GeSe, nanosheet, -2% biaxial strain in its plane by HSE06@PBE (remark: doubtful: the k-points may have missed a band edge, or a crossing of bands) → calculated minimum direct band gap 1.133 eV
NbW₂S₅Se, nanosheet, +3% uniaxial strain along a shortest lattice vector by PET-OMat-S (machine-learned potential) → energy difference ΔE with respect to the unstrained lattice 8.380 meV atom⁻¹, uniaxial membrane stress (negative in compression) 2.865 N/m
HfCl₄ [P2/c], -3% uniaxial strain along [001], other dimensions held by PBE+D3(BJ) → average distance from each atom to its closest neighbor 2.370 angstrom, minimum first-shell coordination distance d_min of Hf 2.306 angstrom, distance from hafnium to the furthest atom in its first coordination sphere 2.649 angstrom
Au2Ni3Sn2 [Cm], -0.8% uniaxial strain along [010] by DFT-PBE → distance from nickel to the furthest atom in its first coordination sphere 2.805 angstrom, average strain perpendicular to the loading direction 0.347 %
HfWO₅ [Pmc2₁] by revTPSS → me* 1.79 m0
AgNO3 [R3c] by DFT-PBEsol → volume per atom 12.7 Å^3/atom; vs experiment: AgNO3 (Pbca): volume 12.97 Å³/atom (diffraction)
TiIn [P4/mmm] by DFT-r2SCAN → elastic Debye temperature θD 366.5 K
SnSi₇C₈ [P3m1] by GFN1-xTB (tight binding) → direction-averaged hole mass mh (harmonic mean) 1.220 m0, G_VRH 127.0 GPa, Hill-averaged Young's modulus 314.9 GPa, c11 397.7 GPa, c12 127.4 GPa
In₄AsN₃ [P-43m], +2.25% uniaxial strain along [111] by r²SCANh (remark: doubtful: the k-mesh, or the interpolation on it, may be too coarse) → calculated band gap 0.24 eV
Pb₆S₅Se [P-6m2] by PET-MAD-S 1.6 (machine-learned potential) → formation energy from the elements -0.57 eV atom⁻¹
Mn₂VPb₂O₈ [P2₁/m] by DFT-r2SCAN → maximum local spin moment 4.400 Bohr magnetons
Zn₃PSb [Pmm2], -1.2% biaxial strain in the (001) plane by DFT (LDA) (remark: doubtful) → energy difference ΔE with respect to the unstrained lattice 1.996 meV atom⁻¹
Cs₂CdSe₂O₆ [R-3m], +1.5% biaxial strain in the (10-10) plane, other dimensions held by HSE06@PBE → calculated band gap 5.44 eV
VWN [P4/nmm] by PET-OMAD-S (machine-learned potential) → incompressibility 303 GPa
PbCd₃Se₄ [Cm], -2.4% biaxial strain in the (100) plane by DFT (LDA) → energy difference ΔE with respect to the unstrained lattice 7.719 meV atom⁻¹, avg. in-plane stress (+ = tension) -1.721 GPa
CoNi₃Si₈ [Pmmm], +2.4% uniaxial strain along [001] by DFT-PBEsol → a 3.791 angstrom, lattice constant b 5.268 angstrom, cell parameter along the c axis 7.766 angstrom, ρ 4.922 g/cm^3, average distance from each atom to its closest neighbor 2.313 angstrom, minimum first-shell coordination distance d_min of Ni 2.313 angstrom
BaCuOF [P4/nmm] by DFT-PBE → calculated minimum direct band gap 0.418 eV
GaP by r²SCAN+D3(BJ) → G_VRH 59.22 GPa, Hill-averaged Young's modulus 145.9 GPa, c11 145.5 GPa, c12 63.54 GPa, c44 75.81 GPa; vs experiment: shear modulus 56.5 GPa, Young's modulus 142 GPa, C11 140.5 GPa (cubic), C12 62.03 GPa (zinc blende, 300 K), C44 70 GPa
PdIr₃Ge₄ [Pm] by DFT-PBE → near-Fermi-level density of states (DOS, window half-width ≈ 0.2 eV) 0.323 states/eV per atom
HfTi₂VO₈ [P2], -0.8% biaxial strain in the (010) plane by DFT-PBEsol → a 4.573 angstrom, lattice constant b 5.559 angstrom, cell parameter along the c axis 4.917 angstrom, ρ 6.023 g/cm^3, average distance from each atom to its closest neighbor 1.872 angstrom, minimum first-shell coordination distance d_min of Ti 1.855 angstrom
PtNiGeSi [Pm], -1% biaxial strain in the (010) plane by DFT-r2SCAN → near-Fermi-level density of states (DOS, window half-width ≈ 0.2 eV) 0.333 states/eV per atom
Hf3Nb3CN5 [P3m1] by PET-OMat-S (machine-learned potential) (remark: without LO-TO splitting) → ω_max(Γ) 617 1/cm
Nb₂WMo₃ [Cmm2] by SevenNet-l3i5 (machine-learned potential) → formation energy from the elements -0.08 eV atom⁻¹
NaLaHf2O6 [Amm2] by DFT-r2SCAN (remark: doubtful: it includes the strain energy of another functional's geometry) → formation energy from the elements -3.60 eV atom⁻¹